Computed values

Crystal, Symmetry, Case, experiment, Theory, Remark, Calculated Eg [eV]
hexagonal La2O3, P-3m1, "(10-11) surface, slab thickness = 8.9 Å", "bulk La2O3 (hexagonal, P-3m1): band gap 5.8 eV", r2SCAN+rVV10, -, 1.54
FePt3 intermetallic, Pmmm, -, -, PBE, -, 0.00
hafnium titanium tin sulfide HfTiSn2S8, C2/m, -, -, PBE0, -, 1.55
rock-salt LiF, -, "(001) surface, slab thickness = 13.7 Å", "bulk LiF (Fm-3m): band gap 13.7 eV (single crystal, optical absorption)", HSE06+D3(BJ), -, 8.46
RhCo intermetallic, P-6m2, "(11-20) surface, slab thickness = 9.2 Å", -, PBE, -, 0.00
BiSbSeTe2, P2/m, "two-dimensional crystal, number of layers: 1", -, HSE03, -, 1.01
Hf4Sn2SiGeO16, P-4m2, -, -, HSE06@PBE, -, 4.98
VWSi4, Cmmm, "(010) surface, 15.6 Å film", -, r2SCAN, -, 0.00
ordered AgBr0.5I0.5, C2/m, "(100) surface, slab thickness = 6.4 Å", -, PBE, "doubtful: the cells may differ in a second way, such as a distortion that only some of them made, so their differences needn't come from the stated change", 0.86
indium gallium aluminum phosphide In2GaAl2P5, R3m, "(11-20) surface, slab thickness = 8.0 Å", -, PBE, -, 1.35
ordered CoP0.5As0.5, Pmn2_1, "(010) surface, slab thickness = 10.4 Å", -, PBE, -, 0.00
GaAl2 intermetallic, I4/mmm, "(001) surface, slab thickness = 11.7 Å", -, revPBE, -, 0.00
NaCl-type NaBr, -, "(110) surface, slab thickness = 12.6 Å", bulk NaBr (Fm-3m): band gap 7.1 eV, PBEsol, -, 3.65
w-InN, -, "(10-10) surface, slab thickness = 12.4 Å", bulk InN (P63mc): band gap 0.7 eV (approximate), revPBE+D3(BJ), -, 0.35
magnesium oxide MgO, P4_2/mnm, "(100) surface, slab thickness = 8.3 Å", "bulk MgO (magnesia, Fm-3m): band gap 7.8 eV", AM05, -, 3.15
CdI2-type SnSe2, -, "two-dimensional crystal, 2-layer", bulk SnSe2 (P-3m1): band gap 1.23 eV (piezoreflectance and absorption), LDA+SOC, -, 0.48
YPtBi, F-43m, "(110) surface, 11.9 Å film", -, r2SCAN, doubtful: the gap is so narrow that the bands may be crossed or inverted, 0.08
CaC2, I4/mmm, -, -, rVV10, -, 1.33
CoPtNi intermetallic, P3m1, "(11-20) surface, slab thickness = 6.6 Å", -, PBE, -, 0.00
barium strontium hafnium oxide BaSrHf2O6, Cmmm, -, -, LDA, -, 3.42
FeCo2Ni2Pd3 intermetallic, Pm, -, -, PBE, -, 0.00
ordered Cs0.5Rb0.5O, Imm2, "(100) surface, slab thickness = 10.5 Å", -, PBE, -, 0.89
BaSrF4, R-3m, -, -, PBEsol, -, 6.36
LiNbO3-type LiTaO3, -, -, band gap 4.7 eV, GW (G0W0 from PBEsol), -, 5.40
tr6-CaGe2, -, "(11-20) surface, slab thickness = 8.0 Å", -, HSE06, -, 0.00
beta-Hg, -, "(101) surface, slab thickness = 12.5 Å", "bulk Hg (β, I4/mmm): band gap 0 eV (a metal, no gap)", LDA, -, 0.00
hcp Re, P63/mmc, "(11-20) surface, 5.5 Å film", "bulk Re (P63/mmc): band gap 0 eV (a metal, no gap)", r2SCAN, -, 0.00
CrGe2Se2S, Immm, -, -, r2SCAN, -, 0.00
Li2O, Fm-3m, "(111) surface, 15.9 Å film", bulk Li2O (Fm-3m): band gap 8.0 eV (single crystal), HSE06@PBE, -, 4.33
2H-WTe2, -, "two-dimensional crystal, 4-layer", "WTe2 (1T' monolayer, Pmn21): band gap 0.06 eV (monolayer, film, doped, ARPES)", HSE06@PBE, -, 1.27
BN, P-6m2, "two-dimensional crystal, 3-layer", "BN (P-6m2): optical gap 5.83 eV (film, 1 layer, UV-vis absorption)", HSE06, -, 5.78
L12 TaCo3, Pm-3m, -, -, PBE, -, 0.00